{"compound": "W3Se2Br12", "space_group": "C2/m", "method": "HSE06 hybrid DFT", "calculated E_gap [eV]": 1.4}
{"compound": "ScMgRhPb", "space_group": "F-43m", "method": "HSE06 hybrid DFT", "calculated E_gap [eV]": 0.3}
{"compound": "K3PO4", "space_group": "Cmc21", "method": "GGA-PBE", "calculated E_gap [eV]": 3.8}
{"compound": "P3O2I7", "space_group": "Pm", "method": "HSE06 hybrid DFT", "calculated E_gap [eV]": 1.9}
{"compound": "NaHfON", "space_group": "P2_1/m", "method": "HSE06 hybrid DFT", "calculated E_gap [eV]": 3.9}
{"compound": "B2O3", "space_group": "Cmcm", "method": "HSE06 hybrid DFT", "calculated E_gap [eV]": 7.4, "observed": "B2O3 (phase not stated): band gap = 9.0 eV"}
{"compound": "Na2ZrS3", "space_group": "C2/m", "method": "HSE06 hybrid DFT", "calculated E_gap [eV]": 2.7}
{"compound": "EuH2S2", "space_group": "P2_1/m", "method": "r2SCAN+rVV10", "calculated E_gap [eV]": 0.5}
{"compound": "cubic Rb2PtI6", "method": "HSE06 hybrid DFT", "calculated E_gap [eV]": 1.2, "observed": "band gap = 1.33 eV (powder)"}
{"compound": "Sb2Te3", "space_group": "P2_1/m", "method": "r2SCAN+D4", "calculated E_gap [eV]": 0.0, "observed": "Sb2Te3 (rhombohedral tetradymite-type, R-3m): band gap = 0.26 eV (4.2 K, tunnelling spectroscopy)"}
{"compound": "BaFe2HgAs2", "space_group": "P4mm", "method": "r2SCAN meta-GGA", "calculated E_gap [eV]": 0.0}
{"compound": "LiFeSe2", "space_group": "R3m", "method": "HSE06 hybrid DFT", "calculated E_gap [eV]": 1.5}
{"compound": "Hf2NiPt", "space_group": "Pmn2_1", "method": "r2SCAN meta-GGA", "calculated E_gap [eV]": 0.0}
{"compound": "BaHfCl6", "space_group": "F-43m", "method": "r2SCAN+rVV10", "calculated E_gap [eV]": 4.2}
{"compound": "Cs2AlVF6", "space_group": "I4/mmm", "method": "r2SCAN meta-GGA", "calculated E_gap [eV]": 1.4}
{"compound": "marcasite-type RuP2", "space_group": "Pnnm", "method": "r2SCAN+rVV10", "calculated E_gap [eV]": 0.6, "observed": "optical gap = 0.8 eV (298 K)"}